Crystal; Symmetry; System; Theory; Calculated bandgap [eV]; measured
Na3 S1 Sb1 Se3; R3m, No. 160; -; GW (G0W0@PBEsol); 2.29; -
ordered AlAs0.75P0.25; P-43m, No. 215; -; LDA; 1.21; -
C1 Mg1 O3(110) slab; Pnma, No. 62; 9.4 Å slab; HSE06; 5.85; -
Al4SbPAs2; Pm; -; WC; 0.67; -
ordered In0.75Ga0.25P; R3m, No. 160; -; PBE+D3; 0.66; In0.75Ga0.25P (P63mc): band gap = 1.6 eV (nanostructure, 10 K, photoluminescence assigned to band-to-band emission)
N4 Si3; -; (0001)-oriented slab, slab thickness of about 7 Å; HSE06@PBE; 3.30; -
BiSbSeTe2; R3m; sheet, 2 layers; HSE06; 0.67; -
S1 Se1 Ta1; P2_1/m, No. 11; freestanding sheet, 1 layer thick; PBE+D3(BJ); 0.00; bulk S1 Se1 Ta1 (phase not stated): band gap = 0 eV (a metal, no gap)
ordered In0.4Ga0.2Al0.4P(010) slab; Cm, No. 8; 4.0 Å slab; r²SCAN; 2.27; -
marcasite-type FeSe2; Pnnm, No. 58; -; GGA-PBEsol; 0.34; band gap = 1.0 eV (orthorhombic)
In3 P2 Sb1(100) slab; I-4m2, No. 119; 4.3 Å slab; PW91; 1.06; -
2H-AuAlO2(10-10) slab; P6_3/mmc, No. 194; 10.2 Å slab; HSE06@PBE; 1.20; -
YPtSb; F-43m; -; r²SCAN; 0.44; band gap = 0.16 eV (high-temperature resistivity)
Ge1 Pb1 S1 Se1(110) slab; Pmn2_1, No. 31; 7.6 Å slab; GGA-PBE; 0.75; -
Cd2V2O7; C2/m; -; HSEsol; 3.79; -
B3 In1 P2 Sb2(11-20) slab; R3m, No. 160; 7.4 Å slab; GGA-PBE; 0.61; -